Calculated properties

* trigonal CrLiRbO4 in P31c: WC calculated band gap 3.1 eV
* C3S2 in Cmce, +3% shear strain between [100] and [010]: DFT (LDA) calculated band gap 2.1 eV
* Ti2Se3 in R-3m, -1% uniaxial strain along [11-20]: rVV10 calculated band gap 0.0 eV
* monoclinic SnF4 in C2/c: HISS calculated band gap 6.7 eV
* tetragonal SnPb2STe2 in I4/mmm, under 4.5 GPa pressure: DFT (LDA) (remark: doubtful: the gap is so narrow that the bands may be crossed or inverted) calculated band gap 0.0 eV
* tetragonal TlBa2O3F in P4/nmm: DFT-HSE06 calculated band gap 1.2 eV
* trigonal Ni3PtCo2 in P3m1, (0001) biaxial strain, ε = -1.2%: AM05 calculated band gap 0.0 eV
* monoclinic SnMo2TiS8 in P2/m, under 4 GPa pressure: DFT-HSE06 calculated band gap 0.0 eV
* tetragonal RhIrFe2Zr4 in P4/mmm: N12 calculated band gap 0.0 eV
* C14H24N2NiO15P4 in C2/c, -2% biaxial strain in the (001) plane: N12-SX calculated band gap 4.1 eV
* C50H60N4S2 in P-1, at 4 GPa: HSE06+D3(BJ) (remark: doubtful: the cell isn't fully relaxed) calculated band gap 1.2 eV
* cubic ZnNi4Sc in F-43m, (001) biaxial strain, ε = -0.75%: DFT-PBEsol calculated band gap 0.0 eV
* trigonal Al2MgSiO6 in P-3m1: DFT (LDA) calculated band gap 1.6 eV
* chalcopyrite AlCuS2, (001) biaxial strain, ε = +1%: DFT-PBEsol calculated band gap 1.7 eV [observed: unstrained AlCuS2 (I-42d): band gap = 3.6 eV (direct)]
* Mo3W3Si2 in R32, -1% biaxial strain in the (0001) plane: vdW-DF3-opt2 calculated band gap 0.0 eV
* cubic RuMn in Pm-3m: PBEsol+DMFT calculated band gap 0.0 eV
* triclinic C7H7BrN2O in P-1: RS-DDH calculated band gap 4.8 eV
* orthorhombic AlIr6Zn5 in Immm, +2% [100] uniaxial strain, lateral dimensions fixed: DFT-HSE06 calculated band gap 0.0 eV
* tetragonal Cd2Pt3Fe in P4/mmm: HSE12s calculated band gap 0.0 eV
* Hf2FePtSb2 in I-42d, +2.4% biaxial strain in the (001) plane, other dimensions held: DFT-HSE06 calculated band gap 1.5 eV
* KYS2 in R-3m, on the lattice of KLaS2: DFT-HSE06 calculated band gap 3.6 eV [observed: KYS2 (R-3m): band gap = 4.01 eV (doped, band edge in photoluminescence excitation)]
* rhombohedral CoPbC2O6 in R-3m: optB88-vdW calculated band gap 0.0 eV
* rhombohedral Ti3SnS8 in R-3m: HSE06+D3(BJ) calculated band gap 0.5 eV
* orthorhombic ordered Hg0.5Cd0.5Se0.5Te0.5 in Pmm2, Pmm2-type order, 67% pairs of dissimilar atoms: DFT (LDA) calculated band gap 0.0 eV
* orthorhombic In2Ir in Fddd: DFT-HSE06 calculated band gap 0.0 eV
* CsRbNiCl5 in Imm2: DFT-PBEsol calculated band gap 0.5 eV
* CaNi2Pd2In6 in Amm2: r2SCAN+rVV10 calculated band gap 0.0 eV
* trigonal ordered Mg0.25Cd0.5Hg0.25Te in P3m1, P3m1-type order, 10% pairs of dissimilar atoms: DSH calculated band gap 1.2 eV
* monoclinic ordered MgMnS1.5Se0.5 in Cm, +3% axial strain in the [001] direction: DFT-HSE06 calculated band gap 3.0 eV
* tetragonal Si in I4/mmm: HSE12s calculated band gap 0.0 eV [observed: Si (adamantine, Fd-3m): band gap = 1.12 eV (300 K)]
* wurtz-stannite ZnCu2SiS4: TASK calculated band gap 2.5 eV [observed: band gap = 2.99 eV (wurtz-stannite, indirect, E perpendicular to c, extrapolated to 0 K)]
* tetragonal Ga2Ir2Mg in P4/mbm, under 1.5 GPa pressure: HSE12s calculated band gap 0.0 eV